{"formula": "TlCuZrSe3(110) surface", "sg": "#63", "case": "slab thickness = 11.0 Å", "xc": "DFT (LDA)", "computed minimum direct energy gap [eV]": 0.850}
{"formula": "CuInSiO4", "sg": "#74", "case": "Bi-on-Si substitution (Bi_Si), 1/6 substitution", "xc": "SCAN+rVV10", "remark": "doubtful: it includes the strain energy of another functional's geometry", "ΔE_sub [eV]": 4.8}
{"formula": "ScFe6Ge4", "sg": "R-3m", "case": "(0001) surface, 6.5 Å film", "xc": "r2SCAN+rVV10", "remark": "not the ground state", "density of states N(E) averaged over approximately E_F ± 0.2 eV [states/eV per atom]": 0.614, "spin polarisation near the Fermi level [%]": -5.03, "highest spin moment of any atom [μ_B]": 2.933}
{"formula": "Mn2Fe5Co", "sg": "#156", "case": "Zn-on-Mn substitution (Zn_Mn) (next to 6 Fe and 6 Mn), Zn doping level: 12.5%", "xc": "HLE17", "density of states N(E) averaged over approximately E_F ± 0.4 eV [states/eV per atom]": 0.869, "spin polarisation near the Fermi level [%]": -72.36, "net magnetic moment of the simulation cell (spin only) [μ_B]": 88.89, "highest spin moment of any atom [μ_B]": 3.786}
{"formula": "FePd6Zn5", "sg": "C2/m", "case": "(100) surface, 6.5 Å film", "xc": "HISS", "E_vac − E_F [eV]": 4.6}
{"formula": "CuPS3", "sg": "#136", "xc": "GAM", "computed widest band gap in the vicinity of the Fermi level [eV]": 1.355, "computed HOMO-LUMO energy gap ΔE_HL [eV]": 1.355, "expt.": "band gap 2.2 eV (298 K, UV-vis diffuse reflectance)"}
{"formula": "CaSc2Pt3", "sg": "#123", "xc": "HISS", "computed electronic band gap [eV]": 0.0}
{"formula": "NaLuPd6O8", "sg": "#200", "case": "neutral native O interstitial (O_i), supercell size: 32 atoms", "xc": "DFT (r2SCAN)", "largest atomic shift in the host crystal [Å]": 0.775}